Calculated properties

Bi3SbO7 in P-1, (110)-oriented surface by HSE06, as a correction to r2SCAN+rVV10 → HSE06 ionisation potential (IP) 5.13 eV, HSE06 electron affinity 1.55 eV
BaSrZnP2 in Cmc21, (100) surface, atoms: as cut by HSE06, as a correction to r2SCAN+rVV10 → HSE06 ionisation potential (IP) 3.87 eV, HSE06 electron affinity 2.58 eV
RuSeS in P213, (100)-oriented surface by HSE06, as a correction to r2SCAN+rVV10 → HSE06 ionisation potential (IP) 5.92 eV, hybrid-functional (HSE06) electron affinity at the most stable facet 4.34 eV
AgTl4Br4F in Immm, (010)-oriented surface by HSE06, as a correction to r2SCAN+rVV10 (remark: about 0.5 eV more on a face of like energy; the crystal distorts in a learned potential) → HSE06 ionisation potential (IP) 5.65 eV, hybrid-functional (HSE06) electron affinity at the most stable facet 3.05 eV
magnesium hafnate in R3c, (11-20)-oriented surface by HSE06, as a correction to r2SCAN+rVV10 (remark: about 0.4 eV less on a face of like energy) → HSE06 ionisation potential (IP) 8.39 eV, hybrid-functional (HSE06) electron affinity at the most stable facet 1.42 eV
HgCd2Te3 in Cc, (010) surface by HSE06, as a correction to r2SCAN+rVV10 → HSE06 ionisation potential (IP) 5.54 eV, HSE06 electron affinity 4.42 eV
Li2MgCdP2 in P-4m2, (100) surface by HSE06, as a correction to r2SCAN+rVV10 (remark: about 0.5 eV more on a face of like energy) → HSE06 ionisation potential (IP) 4.55 eV, HSE06 electron affinity 2.56 eV
Mo2AuBiO8 in C2/m, (010)-oriented surface by HSE06, as a correction to r2SCAN+rVV10 → HSE06 ionisation potential (IP) 5.66 eV, HSE06 electron affinity 2.86 eV
NbCuO3F in P-1, (010)-oriented surface by HSE06, as a correction to r2SCAN+rVV10 → HSE06 ionisation potential (IP) 8.45 eV, hybrid-functional (HSE06) electron affinity at the most stable facet 4.43 eV
Gd2HgO4 in C2/m, (010) surface, atoms: as cut by HSE06, as a correction to r2SCAN+rVV10 → HSE06 ionisation potential (IP) 5.46 eV, HSE06 electron affinity 1.75 eV
inverse spinel diiron nickel tetraoxide in P4122, (110)-oriented surface by HSE06, as a correction to r2SCAN+rVV10 (remark: about 0.5 eV more on a face of like energy) → HSE06 ionisation potential (IP) 6.36 eV, hybrid-functional (HSE06) electron affinity at the most stable facet 3.43 eV
zinc indium selenide in I-4, (102)-oriented surface by HSE06, as a correction to r2SCAN+rVV10 → HSE06 ionisation potential (IP) 6.53 eV, HSE06 electron affinity 4.59 eV
ordered GeTe0.25Se0.75 in Pmn21, (100)-oriented surface by HSE06, as a correction to r2SCAN+rVV10 → HSE06 ionisation potential (IP) 4.61 eV, HSE06 electron affinity 3.73 eV
chalcopyrite copper indium selenide, (110)-oriented surface by HSE06, as a correction to r2SCAN → HSE06 ionisation potential (IP) 5.57 eV, HSE06 electron affinity 4.67 eV [lab value: CuInSe2 (chalcopyrite, I-42d): electron affinity 4.58 eV (300 K); CuInSe2 (I-42d): ionisation energy 5.65 eV (single crystal, (011) face, photoelectron spectroscopy)]
Cd3BeSe4 in I-42m, (110) surface by HSE06, as a correction to r2SCAN+rVV10 → HSE06 ionisation potential (IP) 6.28 eV, hybrid-functional (HSE06) electron affinity at the most stable facet 4.12 eV
corundum-type Mg4Ta2O9 in P-3c1, (10-12) surface by HSE06, as a correction to r2SCAN → HSE06 ionisation potential (IP) 8.28 eV, HSE06 electron affinity 2.25 eV
HoBr2F in P63/mmc, (0001)-oriented surface by HSE06, as a correction to r2SCAN+rVV10 (remark: 4f levels left out) → HSE06 ionisation potential (IP) 7.98 eV, hybrid-functional (HSE06) electron affinity at the most stable facet 3.03 eV
MgCu2SiTe4 in I-42m, (102)-oriented surface by HSE06, as a correction to r2SCAN+rVV10 → HSE06 ionisation potential (IP) 5.48 eV, HSE06 electron affinity 3.92 eV
ordered MgTe0.25Se0.5S0.25 in P-4m2, (100)-oriented surface by HSE06, as a correction to r2SCAN+rVV10 → HSE06 ionisation potential (IP) 6.08 eV, HSE06 electron affinity 3.27 eV
α-NaAlO2 in R-3m, (10-14) surface by HSE06, as a correction to r2SCAN+rVV10 → HSE06 ionisation potential (IP) 6.21 eV, hybrid-functional (HSE06) electron affinity at the most stable facet -0.74 eV
MoIn2O6 in P42/mnm, (110)-oriented surface by HSE06, as a correction to r2SCAN+rVV10 → HSE06 ionisation potential (IP) 8.26 eV, hybrid-functional (HSE06) electron affinity at the most stable facet 5.93 eV
MgCd3Te4 in P-43m, (110) surface, against: water by HSE06, as a correction to r2SCAN+rVV10 → HSE06 ionisation potential (IP) 5.93 eV, HSE06 electron affinity 3.94 eV
W2GdRbO8 in C2/c, (010)-oriented surface by HSE06, as a correction to r2SCAN+U+rVV10 → HSE06 ionisation potential (IP) 5.50 eV, HSE06 electron affinity 0.41 eV
In2O5P in P-1, (10-2)-oriented surface by HSE06, as a correction to r2SCAN+rVV10 → HSE06 ionisation potential (IP) 7.01 eV, hybrid-functional (HSE06) electron affinity at the most stable facet 3.56 eV
ScBiTeO6 in P-31c, (0001)-oriented surface, against: Si by HSE06, as a correction to r2SCAN+rVV10 → HSE06 ionisation potential (IP) 6.02 eV, HSE06 electron affinity 2.53 eV
In3CuSb2Te2 in Fmm2, (010)-oriented surface by HSE06, as a correction to r2SCAN+rVV10 → HSE06 ionisation potential (IP) 4.82 eV, hybrid-functional (HSE06) electron affinity at the most stable facet 4.18 eV
monazite-type lanthanum chromate(V), (001)-oriented surface by HSE06, as a correction to r2SCAN+rVV10 → HSE06 ionisation potential (IP) 6.40 eV, hybrid-functional (HSE06) electron affinity at the most stable facet 4.09 eV
Al3Ca3N5 in P-1, (001)-oriented surface by HSE06, as a correction to r2SCAN → HSE06 ionisation potential (IP) 5.61 eV, HSE06 electron affinity 1.79 eV
CoY3O6 in Cmc21, (110)-oriented surface by HSE06, as a correction to r2SCAN+rVV10 → HSE06 ionisation potential (IP) 5.94 eV, HSE06 electron affinity 2.63 eV
ordered In0.875Ga0.125As in F-43m, (110)-oriented surface by HSE06, as a correction to r2SCAN+rVV10 → HSE06 ionisation potential (IP) 5.20 eV, hybrid-functional (HSE06) electron affinity at the most stable facet 4.61 eV
IrY2O6 in P21/c, (10-2)-oriented surface by HSE06, as a correction to r2SCAN+rVV10 → HSE06 ionisation potential (IP) 7.47 eV, hybrid-functional (HSE06) electron affinity at the most stable facet 5.67 eV
HgPb2O2I2 in C2/m, (001)-oriented surface by HSE06, as a correction to r2SCAN+rVV10 → HSE06 ionisation potential (IP) 6.31 eV, HSE06 electron affinity 3.70 eV